First-principles data

With MACE-MPA-0 (machine-learned potential), we obtain for Sn<sub>2</sub>AgCu<sub>5</sub> (space group Pmm2, orthorhombic) a bulk modulus B of 94 GPa.
With PBE, we obtain for Fe (space group Fm-3m, cubic) (+3% equibiaxial strain in (110)) a theoretical electronic band gap of 0.0 eV. When unstrained Fe (Im-3m) is measured, the band gap is 0 eV (a metal, no gap).
With LDA, we obtain for Pb<sub>2</sub>Pt (space group P31m, trigonal) a mean density of states in a window of roughly ±0.4 eV centred on E<sub>F</sub> of 0.495 states/eV per atom.
Calculations on In<sub>2</sub>BiLaO<sub>6</sub> (space group R32, rhombohedral) with MACE-MPA-0 (machine-learned potential) (remark: without LO-TO splitting) yield a highest Γ-point phonon frequency of 588 1/cm.